Within r2SCAN meta-GGA, Be₄Ir₃Os₂ [I4/mmm] is found to have a net magnetization of 0.00 Bohr magnetons per atom.
Within a learned potential, on a structure that the potential relaxed and DFT didn't, CaMnSi [P63/mmc] is found to have an equilibrium volume V_0 from ML force field relaxation only (no DFT relaxation) of 21.68 A^3/atom, a MLFF formation energy E_form of the MLFF-optimised structure without DFT re-optimisation of -0.229 eV atom⁻¹ and an energy relative to competing phases from a machine-learning potential, on a geometry optimized with the potential but not with DFT of 170 meV atom⁻¹. As measured, CaMnSi (P4/nmm) has a volume of 20.82 Å³/atom (diffraction).
Within DFT (PBE), Mn₃CuKS₄ [Ima2] is found to have a D_calc of 3.11 g/cm³, a decomposition energy (negative if stable) of -10 meV atom⁻¹ and a cohesive energy of the solid of 3.89 eV atom⁻¹.
SnRb₂O₂ [P2₁2₁2₁] was studied in r2SCAN meta-GGA, where its net magnetization equals 0.00 Bohr magnetons per atom.